First-principles data

crystal, symmetry, system, method, electron affinity (EA) [eV], observed
MgGeO3, "C2/m, No. 12", "(100) surface plane, 16.0 Å slab", DFT (PBEsol), 4.55, -
Hf3Se5Te, "Cm, No. 8", "nanosheet, 1L nanosheet", PBE+D3(BJ), 4.91, -
In6TeSSe4, "Cm, No. 8", "nanosheet, 1L nanosheet", HSE06@PBE, 3.89, -
GaP, -, "(110) surface plane, 7.7 Å slab", PBE+D4, 4.16, "electron affinity = 3.74 eV ((110) face, photoemission ionisation energy less the band gap)"